Calculated properties

formula & space group & theory & result & experiment \\
\hline
GdPdBi & F$\bar{4}$3m, No. 216 & vdW-DF-cx & shear modulus of a randomly oriented polycrystal 39.0 GPa; E$_{iso}$ 102 GPa; isotropic Poisson ratio ν 0.301; C$_{11}$ 138 GPa; C$_{12}$ 58.6 GPa; C$_{13}$ 58.6 GPa & Young's modulus 102 GPa (half-Heusler, polycrystal, spark plasma sintered, PEM) \\
Rb$_{4}$Ge(P$_{2}$Se$_{6}$)$_{2}$ & Pca2$_{1}$, No. 29 & HSE06+D3 & theoretical band gap E$_{g}$ 2.22 eV & Rb4Ge(P2Se6)2 (orthorhombic): band gap 2.0 eV \\
rock salt BaO & - & BEEF-vdW & bulk elastic modulus 66 GPa & bulk modulus 72 GPa (adiabatic) \\
rutile SnO$_{2}$ & - & HSE06, corrected for spin-orbit coupling & formation energy from the elements -1.68 eV atom⁻¹ & formation enthalpy -581 kJ/mol (cassiterite, 298 K) \\
CeN & Fm-3m & MACE-MPA-0 (a learned potential that was trained on PBE), at its own relaxed structure and not DFT's & formation energy from the elements -1.50 eV atom⁻¹ & formation enthalpy -78.2 kcal/mol (298 K) \\
chalcanthite (CuSO$_{4}$·5H$_{2}$O) & - & vdW-DF3-opt2 & spin moment per Cu atom 0.69 Bohr magnetons & - \\
Eu$_{3}$Fe$_{5}$O$_{12}$ & Ia$\bar{3}$d, No. 230 & PBE+D3 & formation energy from the elements -2.00 eV atom⁻¹ & - \\
Pb$_{5}$S$_{2}$I$_{6}$ & C2/m, No. 12 & vdW-DF2 & theoretical band gap E$_{g}$ 1.75 eV & band gap 1.73 eV (diffuse reflectance) \\